Computed values

compound  symmetry  system  method  remark  highest optical phonon frequency at Γ [cm-1]  experiment
Sc2B3N5  Imm2  -  MACE-MPA-0 (machine-learned potential)  without LO-TO splitting  1080  -
CsKAg2O4  C2  -3% (001) biaxial strain  DFT-r2SCAN  without LO-TO splitting  596  -
V2In  I4/mmm  -  PET-MAD-S 1.6 (machine-learned potential)  without LO-TO splitting  324  -
Ca2SnO4  Pbam  -  DFT-r2SCAN  without LO-TO splitting  624  -
MgS  P6_3mc  pressure: 10 GPa  DFT-r2SCAN  without LO-TO splitting  490  MgS (Fm-3m) at ambient pressure: highest zone-centre phonon = 240 cm⁻¹ (infrared spectroscopy)
Sn2Si2CGe3  Amm2  pressure: 6 GPa  DFT-HSE06  without LO-TO splitting  576  -
Ca3NF3  P2_1/m  -  DFT-HSE06  without LO-TO splitting  511  -
Sn2GeSe3  P3m1  -  SOGGA11  doubtful: differences from other cells or methods may come from unequal k-meshes, smearings or other settings; without LO-TO splitting  187  -
HfPdAgAl  F-43m  pressure: 20 GPa  GAM  without LO-TO splitting  297  -
ordered CdS0.4Se0.6  R3m  +1% (0001) biaxial strain  DFT-HSE06  without LO-TO splitting  287  -
Sc2S  P4/nmm  +1.5% biaxial strain in the (100) plane  vdW-DF2  without LO-TO splitting  309  -
LaNaO2  R-3m  -  DFT-PBEsol  without LO-TO splitting  477  -
BeMg3S2Se2  R3m  -  DFT-r2SCAN  without LO-TO splitting  584  -
ScSnTe3  P-31m  -  PET-OMat-S+D3(BJ) (machine-learned potential)  without LO-TO splitting  230  -
Ti2Bi  I4/mmm  -  DFT-PBEsol  without LO-TO splitting  272  -
Sc2CrAuC  P4/mmm  pressure: 4 GPa  DFT-r2SCAN  without LO-TO splitting  729  -
In3GaP3Sb  Cm  -  MACE-MPA-0 (machine-learned potential)  without LO-TO splitting  321  -
FeSi2  P4/mmm  -1.6% (001) biaxial strain  DFT-HSE06  without LO-TO splitting  582  -
Ag2ScF5  Immm  -  DFT-r2SCAN  without LO-TO splitting  523  -
Kr  Pm-3n  -  vdW-DF2  without LO-TO splitting  87  -
In2Al4N3Sb3  P3m1  -  MACE-MPA-0 (machine-learned potential)  doubtful: it relaxed to a cell whose proportions differ from the given one's by over 8%; without LO-TO splitting  636  -
MgCdZnTe3  R3m  -  DFT-PBEsol  without LO-TO splitting  264  -
Ag3Co4Si4  I-43m  -  MACE-MPA-0 (machine-learned potential)  without LO-TO splitting  428  -
Sn6STe5  P-3m1  pressure: 3 GPa  DFT-r2SCAN  without LO-TO splitting  194  -